When Co4Ge (space group I4/m, No. 87) is calculated with PBEsol+DMFT, the calculated band gap is 0.00 eV. We ran r2SCAN on InAlNSb (space group P3m1, No. 156) and found that its density is 5.343 g/cm³, its mean distance to the nearest neighbour is 2.156 Å, its lattice constant a is 3.901 Å, its lattice constant c is 6.545 Å and its mean distance from the N site to its 4 nearest neighbours is 2.206 Å. When BaCa2ZnO4 (space group Cmmm) is calculated with PBEsol (remark: doubtful: the cell and its end members may not have kept one structure), the energy of mixing from Ca3ZnO4 and Ba3ZnO4 in the Cmmm structure is 42.16 meV/atom. When CuO (space group P42/mmc, No. 131) (-1.6% uniaxial strain along [100]) is calculated with WC, the volume is 10.7 Å³/atom. In experiments on unstrained CuO (C2/c), the volume is 10.13 Å³/atom (diffraction). When Cs3K3TeS2Se3 (space group R3) is calculated with LDA, the mean electron mass is 0.41 m_e. We ran MACE-MPA-0 (machine-learned potential) on Rb2CaCl2I2 (space group I4/mmm) and found that its lowest optical phonon at the zone centre (negative if imaginary) is 32.07 cm⁻¹. We ran PBEsol on CdLaLuSiO6 (space group R3, No. 146) and found that its bulk modulus is 156 GPa. When Fe3GaPb2 (space group P6/mmm) is calculated with MACE-MPA-0 (machine-learned potential), the bulk modulus is 88 GPa. We ran LDA on KLiZnS2 (space group I-4m2, No. 119) and found that its volume is 18.9 Å³/atom. When SrH2PbO2BrCl (space group Cm, No. 8) is calculated with PBEsol, the bulk modulus is 29 GPa. When SrBi2HfO6 (space group R3) (at 6 GPa) is calculated with SevenNet-l3i5 (machine-learned potential), the lowest optical phonon at the zone centre (negative if imaginary) is 92.35 cm⁻¹. We ran WC on Cu2GaBSe4 (space group I-4, No. 82) and found that its mean electron mass is 0.10 m_e. We ran G0W0+BSE on cubic perovskite CsMgCl3 (space group Pm-3m) and found that its refractive index at 589 nm with excitons is 1.743. When B2NP (space group P-4m2, No. 115) (+3% biaxial strain in the (110) plane, other dimensions held) is calculated with PBEsol (remark: without LO-TO splitting), the top optical phonon is 920 cm-1. When Cs3RbBr3I (space group Amm2, No. 38) is calculated with HSE06 (remark: doubtful: it includes the strain energy of another functional's geometry), the energy of mixing from Rb4Br3I and Cs4Br3I in the Cmmm structure is 2.094 meV/atom. When In4Ga2AsP3Sb2 (space group P1, No. 1) is calculated with HSE06, the energy of formation is -0.29 eV/atom.